First-principles data

AgBi2Se3Cl (P21/m), (010) surface plane, 6.1 Å thick film by MS1 => EA 4.1 eV
gamma-indium monoselenide (R3m), two-dimensional crystal, thickness of 2 layers by DFT-LDA => EA 4.9 eV [experiment: InSe (layered, R3m): electron affinity = 4.45 eV (few layers)]
B2 cesium hydride, (110) surface plane, 15.8 Å thick film by GGA-PBEsol (remark: doubtful: the cell, or its vacuum, may be too small for this result) => EA 0.7 eV
MgVO3 (Cmcm), (110) surface, 9.3 Å film by DFT-LDA => EA 3.8 eV
PtSSe (C2/m), two-dimensional crystal, thickness of 3 layers by DFT-LDA => EA 5.0 eV
gallium(III) sulfide (Cmc21), two-dimensional crystal, thickness of 2 layers by mBEEF => EA 4.8 eV
potassium chromite (P63/mmc), (11-20) surface plane, 6.1 Å thick film by HSE (remark: not the ground state) => EA 0.8 eV
ordered Cd0.5Zn0.5S (Pmn21), (110) surface plane, 10.2 Å thick film by rev-vdW-DF2 => EA 4.2 eV
calcium manganese chloride (CaMnCl6) (C2), two-dimensional crystal, 1-layer by r2SCAN+rVV10 => EA 6.2 eV
ordered In0.5Ga0.5S0.75Se0.25 (Cm), two-dimensional crystal, 1-layer by EV93 (remark: doubtful) => EA 3.6 eV
La2GaN3 (C2/c), (001) surface, 11.9 Å film by HSE => EA 1.9 eV
InGaS2 (C2/c), (100) surface, 11.7 Å film by HISS => EA 5.0 eV
strontium calcium magnesium phosphide (SrCaMgP2) (Cmc21), (010) surface plane, 8.2 Å thick film by r2SCAN+D3(BJ) => EA 1.7 eV
rubidium gadolinium telluride (RbGdTe4) (P4/nbm), (100) surface plane, 13.5 Å thick film by r²SCAN => EA 3.6 eV
strontium gold phosphide (SrAuP) (P213), (110) surface plane, 9.3 Å thick film by GGA-PBEsol => EA 2.1 eV
InAl3As2Sb2 (R3m), (11-20) surface, 4.3 Å film by DFT-LDA => EA 3.8 eV